Calculations on trigonal SrMg2CO [P3m1] (under biaxial strain of -2.4% in the (10-10) plane) with PBEsol+D3(BJ) yield a volume of 14.4 Å³/atom.
Calculations on orthorhombic dysprosium nickel silicide Dy2Ni2Si [Fdd2] with GGA-PBE yield a volume of 17.9 Å³/atom.
Calculations on tetragonal copper thallium telluride Cu2TlTe2 [I4/mmm] with r²SCAN yield a volume of 25.0 Å³/atom.
Calculations on cubic CaZrO3 [Pm-3m] with GGA-PBEsol yield a volume of 13.8 Å³/atom. When CaZrO3 (Pm-3m) is measured, the volume is 12.99 Å³/atom (diffraction).
Calculations on monoclinic ordered InP0.2As0.8 [Cm] (under biaxial strain of -1.5% in the (001) plane) with AM05 yield a volume of 27.8 Å³/atom.
Calculations on tetragonal thorium nickel germanide ThNi2Ge2 [I4/mmm] (under biaxial strain of +0.75% in the (001) plane) with r²SCAN yield a volume of 16.9 Å³/atom.
Calculations on trigonal ordered SnBr0.5I1.5 [P3m1] with BLYP+D3 yield a volume of 41.6 Å³/atom.
Calculations on rhombohedral Ti-Ta compound TiTa6 [R-3] (under biaxial strain of +0.75% in the (0001) plane) with PET-OMat-S (machine-learned potential) yield a volume of 18.2 Å³/atom.
With SevenNet-l3i5 (machine-learned potential), we obtain for orthorhombic sodium tantalum oxide NaTa3O8 [Pmmn] a volume of 14.8 Å³/atom. Experiment gives NaTa3O8 (Ibam) a volume of 11.05 Å³/atom (diffraction).
With r²SCAN, we obtain for tetragonal cesium calcium vanadium oxide Cs2CaV4O12 [P4/mmm] a volume of 17.7 Å³/atom.
With GGA-PBE, we obtain for tetragonal yttrium palladium germanide YPd3Ge [P4mm] (under biaxial strain of +3% in the (001) plane) a volume of 19.1 Å³/atom.
Calculations on monoclinic cadmium tin oxide CdSnO3 [C2/m] with GGA-PBE yield a volume of 14.5 Å³/atom.